Calculated properties

## CrTiN2 (space group R-3m), substitutional tantalum impurity at the titanium site, sublattice concentration 1/7
DFT-r2SCAN results
unit cell dimension a: 3.006 angstrom
unit-cell edge length c: 14.23 angstrom
avg. dopant–NN distance (6 neighbors): 2.121 angstrom
volumetric strain based on volume per atom: 1.117 %

## MgCo3O4 (space group C2/m)
DFT-PBEsol results
remark: not the ground state
unit cell dimension a: 9.773 angstrom
lattice parameter b: 2.892 angstrom
unit-cell edge length c: 5.316 angstrom
theoretical density: 6.010 g cm⁻³
mean NN distance: 2.036 angstrom
angle between the a and c axes of the conventional cell: 102.9 °

## Mg2AgCuAs2 (space group P-4m2), P substituting for As, 1 in 8
DFT-PBE results
unit cell dimension a: 4.044 angstrom
unit-cell edge length c: 6.620 angstrom
avg. dopant–NN distance (9 neighbors): 2.724 angstrom
volumetric strain based on volume per atom: -1.004 %

## Heusler ScCu2In, substitutional aluminum impurity at the indium site, sublattice concentration 1/8
DFT-r2SCAN results
unit cell dimension a: 6.343 angstrom
avg. dopant–NN distance (8 neighbors): 2.623 angstrom
volumetric strain based on volume per atom: -1.207 %

## N-phase NaNbO3
DFT-PBEsol results
unit cell dimension a: 5.496 angstrom
unit-cell edge length c: 13.72 angstrom
experiment: a = 5.486, c = 13.73 Å (84 K, diffraction)

## AuCuSnBi (space group Pmm2), Pb substituting for Sn (next to 4 Au and 2 Cu), 25% Pb
DFT-PBE results
unit cell dimension a: 4.405 angstrom
lattice parameter b: 5.483 angstrom
unit-cell edge length c: 7.747 angstrom
avg. dopant–NN distance (6 neighbors): 2.974 angstrom
volumetric strain based on volume per atom: 1.238 %

## VMoH (space group Cm)
DFT-PBE results
unit cell dimension a: 4.467 angstrom
lattice parameter b: 3.151 angstrom
unit-cell edge length c: 4.514 angstrom
theoretical density: 7.729 g cm⁻³
mean NN distance: 1.797 angstrom
angle between the a and c axes of the conventional cell: 90.07 °

## theta-Al2O3
DFT-r2SCAN results
unit cell dimension a: 11.80 angstrom
lattice parameter b: 2.909 angstrom
unit-cell edge length c: 5.619 angstrom
experiment: a = 11.854, b = 2.904, c = 5.622 Å (neutron powder diffraction, on the paper's own axes)

## GeBiSb3Se7 (space group P3m1), substitutional titanium impurity at the antimony site (site 2 of 3), sublattice concentration 1/12
r²SCAN+rVV10 results
unit cell dimension a: 4.033 angstrom
unit-cell edge length c: 22.56 angstrom
avg. dopant–NN distance (6 neighbors): 2.674 angstrom
volumetric strain based on volume per atom: -0.533 %

## Li3Pb (space group Fm-3m), substitutional silver impurity at the lead site, sublattice concentration 1/8
DFT-PBEsol results
unit cell dimension a: 6.583 angstrom
avg. dopant–NN distance (8 neighbors): 2.833 angstrom
volumetric strain based on volume per atom: -0.989 %

## GaAl5As6 (space group Cm), substitutional sulfur impurity at the arsenic site (site 1 of 6), sublattice concentration 1/18
DFT-r2SCAN results
unit cell dimension a: 14.85 angstrom
lattice parameter b: 4.003 angstrom
unit-cell edge length c: 9.560 angstrom
avg. dopant–NN distance (4 neighbors): 2.464 angstrom
volumetric strain based on volume per atom: -0.096 %

## Ni3Si (space group Pm-3m)
DFT-PBEsol results
unit cell dimension a: 3.462 angstrom
experiment: a = 3.504 Å (Cu3Au type)

## HfO2 (space group Pbca)
DFT-PBEsol results
unit cell dimension a: 5.152 angstrom
lattice parameter b: 5.270 angstrom
unit-cell edge length c: 10.11 angstrom
theoretical density: 10.19 g cm⁻³
mean NN distance: 2.089 angstrom
closest atom–atom distance: 2.048 angstrom
experiment: a = 5.06, b = 10.017, c = 5.228 Å (diffraction, on the paper's own axes); HfO2 (tetragonal, P42/nmc): density = 10.1 g/cm³

## Sn3GeO8 (space group Immm), substitutional bismuth impurity at the tin site (site 2 of 2), sublattice concentration 1/6
DFT-PBEsol results
unit cell dimension a: 6.355 angstrom
lattice parameter b: 6.687 angstrom
unit-cell edge length c: 6.714 angstrom
avg. dopant–NN distance (6 neighbors): 2.166 angstrom
volumetric strain based on volume per atom: 3.280 %

## Hf2TiN3 (space group C2/m)
DFT-PBE results
unit cell dimension a: 10.46 angstrom
lattice parameter b: 3.158 angstrom
unit-cell edge length c: 8.905 angstrom

## Sn3Ge3H2, sheet
DFT-PBEsol results
unit cell dimension a: 4.287 angstrom
lattice parameter b: 7.209 angstrom
thickness between the outermost atoms: 12.47 angstrom

## cubic KTaO3, substitutional lead impurity at the potassium site, doped with 25% lead
DFT-r2SCAN results
unit cell dimension a: 4.012 angstrom
avg. dopant–NN distance (12 neighbors): 2.812 angstrom
volumetric strain based on volume per atom: 1.181 %

## 2H-TaS2
PBE+D3(BJ) results
unit cell dimension a: 3.300 angstrom
unit-cell edge length c: 11.74 angstrom
theoretical density: 7.351 g cm⁻³
mean NN distance: 2.467 angstrom
average interlayer distance d: 5.870 angstrom
experiment: a = 3.314 Å (hexagonal), density = 6.86 g/cm³ (hexagonal)

## β-Si3N4 (space group P6_3/m)
DFT-r2SCAN results
unit cell dimension a: 7.604 angstrom
unit-cell edge length c: 2.903 angstrom
experiment: a = 7.608, c = 2.911 Å (β)

## Hf2Ti2C3N (space group R3m), B substituting for C (site 2 of 3), 8.33% B
DFT-PBEsol results
unit cell dimension a: 3.150 angstrom
unit-cell edge length c: 30.70 angstrom
avg. dopant–NN distance (6 neighbors): 2.255 angstrom
volumetric strain based on volume per atom: 0.632 %

## SiGe (space group C2/c), substitutional antimony impurity at the silicon site, sublattice concentration 1/16
DFT-PBE results
unit cell dimension a: 8.014 angstrom
lattice parameter b: 7.992 angstrom
unit-cell edge length c: 6.913 angstrom
avg. dopant–NN distance (4 neighbors): 2.630 angstrom
volumetric strain based on volume per atom: 2.485 %

## Ge4STeSe2 (space group Pm)
rVV10 results
unit cell dimension a: 4.600 angstrom
lattice parameter b: 3.965 angstrom
unit-cell edge length c: 11.26 angstrom

## černýite (Cu2CdSnS4), substitutional magnesium impurity at the copper site, doped with 12.5% magnesium
DFT-r2SCAN results
unit cell dimension a: 5.627 angstrom
unit-cell edge length c: 10.99 angstrom
avg. dopant–NN distance (4 neighbors): 2.447 angstrom
volumetric strain based on volume per atom: 2.596 %

## YScN2 (space group P3m1), substitutional lead impurity at the yttrium site (site 1 of 3), sublattice concentration 1/9
DFT (LDA) results
unit cell dimension a: 3.276 angstrom
unit-cell edge length c: 16.11 angstrom
avg. dopant–NN distance (6 neighbors): 2.438 angstrom
volumetric strain based on volume per atom: 0.373 %